Calculated properties

Ni7Sb (No. 225) | LDA (VWN) | net moment 0.21 μB per atom
In6AsSb5 (Pmmm) | PBEsol | reflectance at 589 nm 79.87 % | refractive index at 589 nm 2.628 | extinction coefficient at 589 nm 6.249 | refractive index at 193 nm 0.299 | extinction coefficient at 193 nm 2.227
hexagonal β-CCuNS | PBEsol | volume 16.6 Å³ per atom [measured: CCuNS (Pbca): volume = 16.53 Å³/atom (diffraction)]
Au3O4Sb (No. 218) | PBEsol | volume 14.9 Å³ per atom